{"formula": "pyrite copper ditelluride", "xc": "r²SCAN", "net magnetic moment μ [μB/atom]": 0.0}
{"formula": "MoSi2O5(PO4)", "sg": "Ccc2, #37", "xc": "r2SCAN+U", "remark": "the magnetic order is undecided", "largest local moment [Bohr magnetons]": 0.43, "saturation magnetic polarisation Js [T]": 0.00, "energy by which FM order is favored over the best competing order [meV per magnetic atom]": -1}
{"formula": "epsilon-TiH2", "sg": "I4/mmm", "case": "ion: H, by: vacancy, directions: 1", "xc": "a learned potential (on structures that it relaxed and DFT didn't)", "activation energy for H vacancy hopping (machine-learned force field) [eV]": 0.53}
{"formula": "BaCu2ThTe4", "sg": "C2/m, #12", "xc": "HSEsol", "V/N [Å³/atom]": 31}
{"formula": "KNaMgTe2", "sg": "P-1, #2", "xc": "GGA-PBE", "D_calc [g/cm³]": 3.18, "crystal binding energy relative to isolated atoms [eV per atom]": 2.64}
{"formula": "AgAlO2", "sg": "P63/mmc", "case": "temperature: 300", "xc": "Boltzmann equation in PET-MAD (on a structure that the potential relaxed and DFT didn't)", "mean LTC at room temperature (phonon Boltzmann equation, machine-learned force field) [W/(m·K)]": 45.30, "largest eigenvalue of the κl tensor at room temperature (MLIP + BTE) [W/(m·K)]": 49.30, "lowest directional lattice thermal conductivity at room temperature from the Boltzmann transport equation with a machine-learning interatomic potential [W/(m·K)]": 37.2, "lattice thermal conductivity anisotropy ratio κ_max/κ_min at room temperature (BTE, machine-learned potential)": 1.33, "κL,avg (300 K, isotopically pure, BTE, MLIP) [W/(m·K)]": 46.20, "mean ratio of phonon linewidth to phonon frequency at room temperature from the Boltzmann equation with MLIP force constants [%]": 0.8}
{"formula": "Cu3Mg4HfO12", "sg": "Im-3, #204", "xc": "HISS", "band gap calculated with HISS [eV]": 2.18, "offset of the lowest direct gap above the band gap calculated with HISS [eV]": 0.10}
{"formula": "rutile palladium(II) fluoride", "xc": "PBE0", "E_f [eV per atom]": -1.4, "experiment": "formation enthalpy -495 kJ/mol, or -1.71 eV per atom (at 298 K, by solution calorimetry)"}
{"formula": "KIOF4", "sg": "P1, #1", "xc": "r²SCAN", "E_f [eV per atom]": -1.9}
{"formula": "Ba2P7Cl", "sg": "P2_1/m, #11", "xc": "r2SCAN+rVV10", "incompressibility [GPa]": 34}
{"formula": "sodium tetrafluoroborate", "sg": "P2_1/m, #11", "xc": "r²SCAN", "E_f [eV per atom]": -3.2, "experiment": "NaBF4 (Cmcm): formation enthalpy -1843.5 kJ/mol (298 K)"}
{"formula": "LiTaSe2", "sg": "P-6m2, #187", "xc": "r²SCAN", "E_f [eV per atom]": -1.0}
{"formula": "Cs2AuI7", "sg": "I4/mmm, #139", "xc": "r²SCAN", "net magnetic moment μ [μB/atom]": 0.0}
{"formula": "inverse perovskite Er3InN", "xc": "GGA-PBE", "remark": "4f moments left out", "net magnetic moment μ [μB/atom]": 0.0}
{"formula": "ScOs2Ga", "sg": "Fm-3m, #225", "xc": "GGA-PBE", "V/N [Å³/atom]": 15}
{"formula": "TlTaS3", "sg": "Pnma, #62", "xc": "r²SCAN", "E_f [eV per atom]": -1.0}
{"formula": "CsZr2Se6", "sg": "Immm", "case": "wavelength: 633, thickness: 10", "xc": "r²SCAN", "lowest of the three principal plasma energies [eV]": 0.06, "reflectance R at λ = 633 nm [%]": 37, "quasi-static Q_LSPR (−ε1/ε2) at 633 nm": 0.00, "lightness L*": 65, "red–green coordinate a*": 2, "color coordinate b*": 12}
{"formula": "RbCd(NO2)3", "sg": "R3, #146", "xc": "r²SCAN", "V/N [Å³/atom]": 14, "experiment": "volume 14.11 Å³/atom (diffraction)"}
{"formula": "CaAlSiH", "sg": "P3m1, #156", "xc": "r²SCAN", "V/N [Å³/atom]": 17}
{"formula": "Na2GeO2Te", "sg": "Cc, #9", "xc": "r²SCAN", "calculated Eg (direct) [eV]": 1.57}
{"formula": "Tl3Fe2Cl9", "sg": "P-3m1, #164", "xc": "r2SCAN+U+rVV10", "V/N [Å³/atom]": 25}
{"formula": "LiSbO2", "sg": "Pc, #7", "xc": "GGA-PBE", "net magnetic moment μ [μB/atom]": 0.0}
{"formula": "CeCoZn", "sg": "Pnma", "xc": "r²SCAN", "V/N [Å³/atom]": 17}
{"formula": "Fe2O2(OH)Cl·H2O", "sg": "P2_1, #4", "xc": "GGA-PBE", "calculated Eg (direct) [eV]": 1.33}